Computed values

compound & space group & case & theory & result & lab value \\
\hline
Ca3GeO5 & P-43m & on the lattice of Sr3GeO5 & RS-DDH & theoretical E_gap 4.58 eV & - \\
InCuO & R-3m & - & DFT-PBEsol & mean atomic volume 16.5 A^3/atom & - \\
Hg2Zn2STe3 & Pmmm & on the lattice of Hg2Sn2STe3 & optB88-vdW & theoretical E_gap 0.00 eV & - \\
SrIr2Si2 & I4/mmm & +1.5% uniaxial strain along [100] & vdW-DF-C09 & mean atomic volume 17.6 A^3/atom & - \\
Ti2W2CoPt3Si8 & C2/m & at 16 GPa & hybrid DFT (HSE06) & electronic density of states near the Fermi level (within about 0.4 eV) 0.331 states/eV per atom & - \\
C2H4O2SSe & Pc & -1% uniaxial strain along [010] & r²SCAN+D3(BJ) & E_strain 0.079 meV atom⁻¹; uniaxial stress (tension positive) -0.229 GPa & - \\
alpha-MoO3 & Pnma & - & rev-vdW-DF2 & unit cell dimension a 14.14 Å; lattice parameter b 3.703 Å; unit-cell parameter c 3.902 Å; ρ 4.680 g cm⁻³; average nearest-neighbour interatomic distance 1.770 Å & a = 3.958, b = 13.864, c = 3.698 Å (orthorhombic layered alpha, powder XRD, on the paper's own axes), density = 4.7 g/cm³ (given as relative density) \\
Ti6Co5Ni & Immm & - & DFT (r2SCAN) & mean atomic volume 13.4 A^3/atom & - \\